Calculated properties

Calculations on M'-yttrium tantalate (-1% (100) biaxial strain) with PBEsol yield a lattice constant a of 5.138 Å, a lattice constant b of 5.368 Å, a lattice constant c of 5.234 Å, a density of 7.732 g/cm³, a mean distance to the nearest neighbour of 1.975 Å and a shortest distance from Ta to its first shell of neighbours of 1.875 Å. Experiment gives YTaO4 (M' monoclinic, P2/c) a density of 7.55 g/cm³ (lightly doped phosphor). Experiment gives YTaO4 (P2/c) a = 5.11, c = 5.292 Å (XRD, on the paper's own axes). Calculations on Cd4SSeTe2 in P3m1 (under uniaxial strain of -1% in the [0001] direction) with PBEsol yield an energy relative to the unstrained cell of 0.597 meV/atom and a uniaxial stress, positive in tension of -0.546 GPa. With AM05, we obtain for W4BS in I-4m2 a formation energy of 0.36 eV per atom. With rev-vdW-DF2, we obtain for a sheet of GeSb2Se4 a lattice constant a of 3.988 Å, a mean distance to the nearest neighbour of 2.785 Å, a height between the outermost atoms of 10.53 Å, a shortest distance from Se to its first shell of neighbours of 2.639 Å and a longest distance from Se to its first shell of neighbours of 2.998 Å. With LDA, we obtain for 1T-titanium diselenide a density of states within about 0.2 eV of the Fermi level of 0.323 states/eV per atom and a mean Fermi velocity of 3.944 10⁵ m/s. Calculations on PbTiO3 (lead titanate) in Pm-3m (at the lattice parameters of PbCrO3) with r²SCAN yield a calculated band gap of 1.86 eV. Calculations on hexagonal zinc telluride in P63mc with HSE06@PBE yield a calculated smallest direct gap of 2.252 eV. Experimentally, ZnTe (P63mc) has a band gap of 2.3 eV (nanostructure, micro-photoluminescence of single nanowires at room temperature). With PBEsol, we obtain for O2-lithium cobalt oxide in P63mc (-1.5% (0001) biaxial strain) a calculated smallest direct gap of 1.046 eV. Calculations on cubic K3Sb in Fm-3m (at 2 GPa) with PET-OMAD-S (machine-learned potential) yield a lowest optical phonon at the zone centre (negative if imaginary) of 79.16 cm⁻¹. With PBE, we obtain for Sc2InAlN4 in Pmmm (-0.75% (001) biaxial strain) a longest distance from N to its first shell of neighbours of 2.365 Å and a strain normal to the (001) plane of 0.362 %. With PBE, we obtain for TiTaSi2 in Pmm2 a lattice constant a of 3.558 Å, a lattice constant b of 3.781 Å, a lattice constant c of 4.554 Å, a density of 7.725 g/cm³ and a mean distance to the nearest neighbour of 2.604 Å. Calculations on cubic SrNbO3 (under uniaxial strain of -1% in the [110] direction) with r²SCAN yield a volume of 13.1 Å³ per atom. In experiments on unstrained SrNbO3 (Pnma), the volume is 13.07 Å³/atom (diffraction). With PET-OMat-S (machine-learned potential), we obtain for B2NP in P3m1 a shear modulus (Hill average) of 179.1 GPa, a Young's modulus (Hill average) of 417.8 GPa, an elastic constant C11 of 422.3 GPa, an elastic constant C12 of 76.46 GPa, an elastic constant C13 of 75.45 GPa and an elastic constant C33 of 604.6 GPa. Calculations on CsNaPb2Cl6 in P4/mmm with PET-OMat-S+D3(BJ) (machine-learned potential) yield a bulk modulus of 20 GPa. Calculations on Ru2GeSi in P21 (-0.8% uniaxial strain along [010]) with PBE yield an energy relative to the unstrained cell of 0.498 meV/atom and a uniaxial stress, positive in tension of -1.298 GPa. With HSE06@PBE, we obtain for AgBiSeTe in R3m (-1.2% (11-20) biaxial strain) a calculated band gap of 1.17 eV. Calculations on NbO in Pm-3m (+2% biaxial strain in the (001) plane, other dimensions held) with MACE-MPA-0 (machine-learned potential) yield an energy relative to the unstrained cell of 17.52 meV/atom and a mean in-plane stress, positive in tension of 10.41 GPa. Calculations on HfCu2Al in P4mm with PBE yield a lowest optical phonon at the zone centre (negative if imaginary) of 118.3 cm⁻¹. Calculations on MgZnO2 in R-3m with revPBE+D3(BJ) yield a hole mass (harmonic mean over directions) of 1.177 m_e. Calculations on Ni3Al (trinickel aluminide) in Pm-3m (at the lattice parameters of Pt3Al) with r²SCAN yield a calculated band gap of 0.00 eV. Experimentally, unstrained Ni3Al (Cu3Au type, Pm-3m) has a band gap of 0 eV (a metal, no gap). Calculations on a sheet of Mo2SSe3 (-1.5% biaxial strain in its plane) with GFN1-xTB (tight binding) (remark: doubtful) yield a hole mass (harmonic mean over directions) of 1.108 m_e. With PBEsol, we obtain for a sheet of NbSe2 (niobium diselenide) (in-plane εxx = εyy = +2.4%) a density of states within about 0.2 eV of the Fermi level of 0.911 states/eV per atom, an energy relative to the unstrained cell of 14.14 meV/atom and a mean in-plane stress, positive in tension of 2.789 N/m. With PBE, we obtain for Ni2Ga2Sn in P-4c2 a largest spin moment on one atom of 0.000 μB. Calculations on GaBSb2 in C2/m with LDA (remark: without LO-TO splitting) yield a highest zone-center phonon frequency of 273 cm⁻¹.